Computed values

Nb2SO3 [Pm, monoclinic]; rVV10; volume per atom 15.2 Å³ per atom
Ir2CoV3 [C2/m, monoclinic]; HSE12s; calculated VBM–CBM gap 0.00 eV
RbHBrI [Pm, monoclinic]; hybrid DFT (HSE06); calculated VBM–CBM gap 4.69 eV
ordered ScSe0.5S0.5 [R-3m, rhombohedral]; hybrid DFT (HSE06); density of states within about 0.2 eV of the Fermi energy 0.368 states/eV per atom; Fermi velocity averaged over the Fermi surface 4.816 10⁵ m/s; Hill-averaged shear modulus GH 46.56 GPa; isotropic Young's modulus in the Voigt–Reuss–Hill (VRH) scheme 120.5 GPa; elastic stiffness c11 155.2 GPa; elastic stiffness c12 71.62 GPa
Tl3TeI [C2/m, monoclinic]; r2SCAN+SOC; calculated Eg (direct) 0.968 eV
ordered MgSe0.5Te0.5 [R-3m, rhombohedral]; SOGGA11; calculated VBM–CBM gap 0.80 eV
AlAuZr [P63mc, hexagonal], using the ZrAuGa cell parameters; DFT (LDA); density of states within about 0.2 eV of the Fermi energy 0.302 states/eV per atom
Hf2PtAu [Cmmm]; HISS; calculated VBM–CBM gap 0.00 eV
SrAl2SnSi [I4mm]; hybrid DFT (HSE06) (remark: doubtful: it relaxed to a cell whose proportions differ from the given one's by over 8%); calculated VBM–CBM gap 0.00 eV
ordered AlAs0.2Sb0.8 [I-4, tetragonal], under 0.5 GPa pressure; GW (G₀W₀@HSE06); calculated VBM–CBM gap 1.89 eV
In6GaP7 [R3m]; r2SCAN50; calculated Eg (direct) 3.642 eV
In3Ni2 [P-3m1, trigonal]; DFT (r2SCAN); density of states within about 0.2 eV of the Fermi energy 0.313 states/eV per atom
ZnCuRhY [F-43m, cubic]; DFT-PBEsol; lowest ω_opt(Γ) (< 0 if imaginary) 96.56 cm-1
BiSrBaF [P4/nmm, tetragonal]; r2SCAN+D4; lowest ω_opt(Γ) (< 0 if imaginary) 31.98 cm-1
Pd6Ge2Si [P-62m, hexagonal], using the Ni6Ge2Si cell parameters; DFT-PBEsol; intrinsic resistivity at 300 K 8.0 μΩ cm
D022 Ga3Nb; DFT (r2SCAN); volume per atom 15.7 Å³ per atom [experiment: volume 15.69 Å³/atom (diffraction)]
Ag4S3O3 [P1, triclinic], biaxially strained by +2% in the (100) plane; GW (G₀W₀@HSE06) (remark: doubtful); calculated Eg (direct) 0.949 eV
Fe3WSi2 [P4/mmm, tetragonal], +1.5% strain applied along the [100] axis; SevenNet-0 (machine-learned potential); energy difference ΔE with respect to the unstrained lattice 0.802 meV atom⁻¹; tension-positive uniaxial stress 1.520 GPa
L21 InPd2Hf; DFT (r2SCAN); mass density 11.99 g/cm^3; average nearest-neighbor distance 2.834 Å; unit-cell edge length a 6.545 Å; ⟨d⟩ from the Hf site to its 8 NNs 2.834 Å [experiment: a = 6.534 Å (polycrystal, powder X-ray diffraction)]
VNa3H6 [R-3, rhombohedral], using the Na3CrH6 cell parameters; DFT (r2SCAN); maximum site-projected spin moment 1.379 Bohr magnetons
WSnS2Se2 [P-6m2, hexagonal]; hybrid DFT (HSE06); calculated VBM–CBM gap 0.31 eV
Pt3NiTa6 [Amm2, orthorhombic], biaxially strained by -0.75% in the (100) plane; DFT (r2SCAN); lowest ω_opt(Γ) (< 0 if imaginary) 23.54 cm-1
AlLu [Pm-3m, cubic]; DFT (r2SCAN); ΔHf -0.42 eV per atom
ordered Sn0.8Ge0.2Se [I4, tetragonal]; hybrid DFT (HSE06); mass density 5.863 g/cm^3; average nearest-neighbor distance 2.782 Å; unit-cell edge length a 9.419 Å; length of lattice vector c 6.017 Å; ⟨d⟩ from the Se site to its 6 NNs 2.996 Å
AlBN2 [P-4m2, tetragonal]; B1WC; calculated VBM–CBM gap 4.29 eV
Mo3Si4 [I4/mmm, tetragonal]; optPBE-vdW; density of states within about 0.2 eV of the Fermi energy 0.268 states/eV per atom
PbGe3 [Cmcm, orthorhombic]; PET-MAD-S 1.6 (machine-learned potential) (remark: metallic, and in good metals electrons carry most of the heat; the lattice part leaves out scattering by electrons, so may be too high); lowest ω_opt(Γ) (< 0 if imaginary) 33.85 cm-1; mean κ_lat (T = 300 K) 13.05 W/m-K; average κL at room temperature (isotopically pure) 13.42 W/m-K
CdPb3S4 [C2/m, monoclinic]; hybrid DFT (HSE06); calculated Eg (direct) 1.660 eV
ordered AlP0.4As0.4Sb0.2 [R3m, rhombohedral]; evGW@r2SCAN; calculated Eg (direct) 1.965 eV
Y2CuGa [Fm-3m]; hybrid DFT (HSE06); lowest ω_opt(Γ) (< 0 if imaginary) 78.32 cm-1
AuMoZr2 [P4/mmm, tetragonal], sheared by +0.75% between the [100] and [001] axes; hybrid DFT (HSE06) (remark: without LO-TO splitting); highest phonon wavenumber at q = 0 (without LO–TO splitting) 236 cm-1
ordered Sc2S0.5Se2.5 [C2/m, monoclinic]; vdW-DF; calculated VBM–CBM gap 0.00 eV